Simulation summary

Rb2LiRhBr6 [P-3m1], +3% uniaxial strain along [11-20], other dimensions held; HSE06; calculated VBM–CBM gap: 2.82 eV
Zr3SiO8 [I-42m]; DSH; calculated VBM–CBM gap: 6.77 eV
P5Ti4 [No. 87]; r2SCAN+SOC; calculated VBM–CBM gap: 0.00 eV
BaCuSe3Y [No. 63], (001) biaxial strain, ε = -3%; DD-r2SCANH+SOC; calculated VBM–CBM gap: 1.87 eV
AsB2P [No. 122], ε_[110] = -1.5%, uniaxial; r2SCAN+D3(BJ); calculated VBM–CBM gap: 1.26 eV
yttrium vanadate [No. 63]; HSE12; calculated VBM–CBM gap: 5.39 eV; vs measured: YVO4 (I41/amd): optical gap 4.0 eV (absorption edge, approximate)
Mo3SSe7W [No. 156], external pressure of 1.5 GPa; HSE06+D3(BJ); calculated VBM–CBM gap: 0.90 eV
CSSc2 [No. 160], (0001) biaxial strain, ε∥ = +2%, ε⊥ = 0; mBJ; calculated VBM–CBM gap: 0.76 eV
In2Al2P3As [R3m], -1% uniaxial strain along [0001]; DD-RSH-CAM; calculated VBM–CBM gap: 1.72 eV
CoNi3Cu2Sn2 [Fmmm], at 3 GPa; HISS; calculated VBM–CBM gap: 0.00 eV
MoAl4 [I4/m]; HISS+SOC; calculated VBM–CBM gap: 0.00 eV
zincblende aluminum monophosphide [No. 216], (111) biaxial strain, ε = +1.5%; HSE06; calculated VBM–CBM gap: 2.22 eV; vs measured: unstrained AlP (F-43m): band gap 2.45 eV (300 K)
HfTaW3 [No. 107]; HSE06; calculated VBM–CBM gap: 0.00 eV
CdF6Si [No. 225], external pressure of 16 GPa; LDA; calculated VBM–CBM gap: 6.09 eV
F6SrTe [No. 225], cell parameters taken from CaTeF6; DD-r2SCANH; calculated VBM–CBM gap: 8.20 eV
Au2Ti [No. 139]; vdW-DF-cx; calculated VBM–CBM gap: 0.00 eV
silicon monophosphide [No. 160]; rVV10 (remark: doubtful: it relaxed to a cell whose proportions differ from the given one's by over 8%); calculated VBM–CBM gap: 0.29 eV; vs measured: SiP (Cmc21): band gap 1.71 eV
Ga4InP5 [No. 119]; HSE06; calculated VBM–CBM gap: 2.15 eV
BaB2ZrS3O3 [P1]; SCAN+rVV10; calculated VBM–CBM gap: 2.71 eV
BAl4As4Sb [I-4m2], +4.5% shear strain between [100] and [001]; HSE06; calculated VBM–CBM gap: 0.96 eV
BaHInSn [No. 156]; HSE06; calculated VBM–CBM gap: 0.87 eV
palladium ditelluride [No. 205]; HSE06; calculated VBM–CBM gap: 0.00 eV; vs measured: PdTe2 (C6, P-3m1): band gap 0 eV (a metal, no gap)
Cu4Sn [No. 87], (001) biaxial strain, ε = -1.6%; HSE06; calculated VBM–CBM gap: 0.00 eV
AlAs3Ga2 [No. 119], external pressure of 1 GPa; PBEsol; calculated VBM–CBM gap: 0.93 eV